YScInN3 (Imm2), biaxially strained by -1.5% in the (001) plane | r2SCAN | calculated minimum direct energy gap 1.823 eV
ordered Mg0.5Zn0.5Se0.25Te0.75 (Cm) | B3LYP | calculated minimum direct energy gap 2.545 eV
2H-SnS2 (P-3m1), biaxially strained by +0.8% in the (10-10) plane | r2SCANh | calculated minimum direct energy gap 2.829 eV [experimental value: unstrained SnS2 (CdI2 type (C6), P-3m1): smallest direct gap 2.88 eV (direct transition, optical absorption)]
vacancy-ordered double perovskite Cs2TeCl6 (Fm-3m) | LDA | calculated minimum direct energy gap 2.604 eV
MgTlF3 (Pm-3m), external pressure of 8 GPa | mTASK | calculated minimum direct energy gap 6.392 eV
LiNbO3-type ZnTiO3 (R3c), +1.6% axial strain along [1-100] at fixed cross-section | r2SCAN | calculated minimum direct energy gap 3.315 eV [experimental value: unstrained ZnTiO3 (R-3): band gap 3.1 eV]
ZnAl2SnO6 (R3) | HSE06 | calculated minimum direct energy gap 4.576 eV
1T-HfS2 (P-3m1), at 1.5 GPa | rev-vdW-DF2 | calculated minimum direct energy gap 1.701 eV
ordered BCl1.5I1.5 (Pm), external pressure of 3 GPa | GW (G0W0 from HSE06) | calculated minimum direct energy gap 5.083 eV
hexagonal diamond Si (P63/mmc), biaxially strained by +1% in the (11-20) plane | QSGW | calculated minimum direct energy gap 1.790 eV [experimental value: unstrained Si (diamond, Fd-3m): smallest direct gap 3.4 eV (approximate)]
Al6P5As (C222), external pressure of 2 GPa | DD-RSH-CAM | calculated minimum direct energy gap 2.263 eV
FrRb2Ag3P2 (R-3m) | DD-r2SCANH | calculated minimum direct energy gap 2.392 eV
SrSiAs2 (I-42d) | DD-RSH-CAM | calculated minimum direct energy gap 1.692 eV
ScInZnSe3 (Cmcm), biaxially strained by +1% in the (010) plane | r2SCANh | calculated minimum direct energy gap 2.027 eV | ΔE vs. the undeformed cell 1.352 meV atom⁻¹ | average in-plane stress (tensile positive) 0.859 GPa
PNO2F6 (Cmmm) | HISS | calculated minimum direct energy gap 6.523 eV
NaLi2BN2 (I4/mmm) | HSEsol | calculated minimum direct energy gap 3.747 eV
Cd5SSe3Te (R3m), at 8 GPa | GW (G0W0 from r2SCAN) | calculated minimum direct energy gap 1.137 eV
SNF (P-421c) | DD-r2SCANH | calculated minimum direct energy gap 6.907 eV
Be2CdZn3Se6 (P3m1) | r2SCAN | calculated minimum direct energy gap 1.909 eV
ordered In0.75Ga0.25P0.75As0.25 (Pm), biaxially strained by -1.5% in the (001) plane | r2SCAN | calculated minimum direct energy gap 0.887 eV
ordered Sn0.875Ge0.125AsSe (P2), external pressure of 1 GPa | HSE06+D3(BJ) | calculated minimum direct energy gap 2.030 eV
BaMgBiF (P4/nmm), biaxially strained by -1% in the (001) plane | HSE06 | calculated minimum direct energy gap 1.532 eV [experimental value: unstrained BaMgBiF (LaOAgS-type (1111) tetragonal, P4/nmm): band gap 0.9 eV (powder, diffuse reflectance)]
AgCuAl2S2Te2 (C2) | HSE06 | calculated minimum direct energy gap 1.941 eV
ZrSn3S6Se2 (R-3m), using the TiSn3S6Se2 cell parameters | HSE06 | calculated minimum direct energy gap 1.235 eV
chalcopyrite CdSiP2, (100) plane strained biaxially by +2%, remaining dimensions unchanged | r2SCAN+D3(BJ) | calculated minimum direct energy gap 1.738 eV [experimental value: unstrained CdSiP2 (chalcopyrite, I-42d): smallest direct gap 2.71 eV (90 K, thermoreflectance)]
ordered ZnS0.5Te0.5 (P3m1), (11-20) plane strained biaxially by +2.4%, remaining dimensions unchanged | HSE06 | calculated minimum direct energy gap 0.947 eV | ΔE vs. the undeformed cell 11.37 meV atom⁻¹ | average in-plane stress (tensile positive) 2.961 GPa
Ca2TiGeO6 (Fm-3m) | OFR2 | calculated minimum direct energy gap 2.974 eV
Li2BaGeSe2S2 (Fmm2), using the Li2PbGeSe2S2 cell parameters | GW (G0W0 from PBEsol) | calculated minimum direct energy gap 3.007 eV
Ruddlesden–Popper antiperovskite Li7O2Br3 | r2SCAN | calculated minimum direct energy gap 5.554 eV
Cs2Al2As2S (C2/m), external pressure of 4 GPa | B3LYP | calculated minimum direct energy gap 3.005 eV
chalcopyrite CdSiAs2, [110]–[001] shear strain: +3% | HSE06 | calculated minimum direct energy gap 1.355 eV | ΔE vs. the undeformed cell 3.251 meV atom⁻¹ | tangential stress 1.447 GPa [experimental value: CdSiAs2 (chalcopyrite, I-42d): band gap 1.52 eV (300 K, direct, undoped)]
ordered Ga0.5In0.5F2 (C2/c) | HSE06 | calculated minimum direct energy gap 3.257 eV